| Crystal | Space group | System | measured | Functional | Remark | Result |
|---|---|---|---|---|---|---|
| LuZrMnB6 | No. 55 | - | - | r2SCAN | - | shear modulus 226 GPa; Young's modulus 514 GPa |
| VW | No. 221 | - | - | r2SCAN | - | density 13.53 g/cm³; cohesive energy 6.40 eV/atom; states at Fermi level 0.859 per eV per atom |
| Sr2Hf7O16 | No. 148 | - | - | r²SCAN, at 300 K with vibrations | - | volume at 300 K with vibrations by r2SCAN 12.64 Å³ per atom |
| Sr4ON2 | No. 10 | - | - | r2SCAN | - | net moment 0.0 μB per atom |
| CrAgGe2 | No. 12 | - | - | r2SCAN | - | volume 17 Å³ per atom |
| Li2RuNbO6 | No. 7 | bands: r2scan | - | r2SCAN | - | width W of the frontier d bands 2.29 eV; strongest hopping in the frontier d bands 0.336 eV; dimensions in which the strong hoppings join the ions 2; spread of the frontier d orbitals' levels 0.24 eV |
| Hf2Ag3B3 | No. 44 | - | - | r2SCAN | - | energy of formation -0.3 eV per atom |
| NaRuO3 | No. 74 | - | - | HSE06 | - | calculated least direct gap 1.28 eV |
| BaNi2Cu2Au2ZnSn2 | No. 166 | - | - | r2SCAN | - | energy of formation -0.2 eV per atom |
| β-Mo2N | - | - | formation enthalpy = -81.89 kJ/mol (powder, 298 K, combustion calorimetry) | r2SCAN | - | energy of formation -0.3 eV per atom |
| Sr2Bi2NiMnGe2O12 | Cc | - | - | a test of r²SCAN's magnetic order (no splitting calculated) | not an altermagnet | mean altermagnetic splitting in HSE06 0.000 eV |
| YAg3PdO4 | No. 2 | - | - | r2SCAN | - | volume 15 Å³ per atom |